r2SCAN meta-GGA run on V-phase Sc2AlSi2 finished: formation energy per atom = -0.74 eV per atom
DFT (PBEsol) run on WC-type HfS finished: formation energy per atom = -1.65 eV per atom
r2SCAN meta-GGA run on ZrGe2O6 in P4_2/mnm finished: formation energy per atom = -2.35 eV per atom
r2SCAN meta-GGA run on Y12Fe5C15 in P-62m finished: formation energy per atom = -0.40 eV per atom
r²SCAN+rVV10 run on In3Sn10Bi3 in P-62m finished: formation energy per atom = 0.18 eV per atom
HSE06+D3 run on Ag2CdSiTe3S in Cm finished: formation energy per atom = -0.25 eV per atom
r²SCAN+U run on Zn2VO4 in Imma finished: formation energy per atom = -2.02 eV per atom
r2SCAN meta-GGA run on FeAs4 in C222_1 finished: formation energy per atom = -0.05 eV per atom
r²SCANh run on GaSb3O6 in Cmc2_1 finished: formation energy per atom = -1.42 eV per atom
HSE06 hybrid DFT run on zircon-type LuVO4 in I4_1/amd finished: formation energy per atom = -3.10 eV per atom
optB86b-vdW run on B20 MnSi in P2_13 finished: formation energy per atom = -0.46 eV per atom; vs lab value: formation enthalpy = -14.48 kcal/mol (298 K)
r2SCAN meta-GGA run on Ti5O in C2/c finished: formation energy per atom = -1.02 eV per atom
r2SCAN meta-GGA run on Ti2GeO6 in P-31m finished: formation energy per atom = -2.69 eV per atom
r²SCAN+rVV10 run on Ba4SnAs4 in P4_2/nmc finished: formation energy per atom = -1.19 eV per atom
r2SCAN meta-GGA run on BaH(OH) in P4/nmm finished: formation energy per atom = -1.47 eV per atom
r2SCAN meta-GGA run on ScTcSn4 in I4/mcm finished: formation energy per atom = -0.30 eV per atom
r²SCAN+rVV10 run on Bi2NiMnO6 in P21/c finished: formation energy per atom = -1.56 eV per atom
r²SCAN+rVV10 run on CuIn5S8 in F-43m finished: formation energy per atom = -0.75 eV per atom
r2SCAN meta-GGA run on perovskite SmScO3 finished: formation energy per atom = -3.83 eV per atom
PBE0 run on KZrSnF7 in Pmna finished: formation energy per atom = -3.30 eV per atom
r2SCAN meta-GGA run on ScPdAl in P-62m finished: formation energy per atom = -0.88 eV per atom
r²SCAN+rVV10 run on CaHg2Se2S in Cmc2_1 finished: formation energy per atom = -0.85 eV per atom
r²SCAN+rVV10 run on half-Heusler TiPtSn in F-43m finished: formation energy per atom = -0.94 eV per atom
r2SCAN meta-GGA run on beta-GaO(OH) in Pmn2_1 finished: formation energy per atom = -1.70 eV per atom; vs lab value: GaO(OH) (Pnma): formation enthalpy = -705.1 kJ/mol (powder, from solubility measurements and heat-capacity entropy)